Ba3FeN3 (P63/m)
functional: SCAN
theoretical E_g^dir: 0.315 eV

orthorhombic HgInGaTe4 (#39)
functional: DFT (PBEsol)
average volume per atom: 32.7 A^3/atom

trigonal Mg4S3Te (#156)
functional: PET-MAD-S 1.6 (machine-learned potential)
C44: 17.61 GPa
Hill-averaged Poisson ratio: 0.336
longitudinal wave speed c_L in a polycrystal: 5.326 km/s
transverse acoustic velocity v_T in polycrystalline form: 2.647 km/s
θ_D^el: 302.0 K

VOCl, two-dimensional crystal, strained +2.4% along both in-plane axes
functional: DFT (PBEsol)
theoretical bandgap: 0.00 eV

SnSSe, two-dimensional crystal
functional: HSE06 hybrid DFT
conduction band minimum below the vacuum level: 4.92 eV

orthorhombic PbZrO3 (#38), (010) biaxial strain, ε = +1.6%
functional: DFT-LDA
hole effective mass m_h* harmonically averaged over directions: 0.582 m_e
strain energy: 5.004 meV/atom
avg. in-plane stress (+ = tension): 3.489 GPa

rhombohedral GeSe (#160)
functional: GW (G₀W₀@PBE)
theoretical E_g^dir: 0.479 eV
expt.: GeSe (orthorhombic layered, Pnma): smallest direct gap 1.21 eV (300 K, photoreflectance)

tetragonal LiLaV2O7 (#119), ε_[110] = +3%, uniaxial
functional: DFT (PBEsol)
remark: doubtful: the gap is so narrow that the bands may be inverted
hole effective mass m_h* harmonically averaged over directions: 1.432 m_e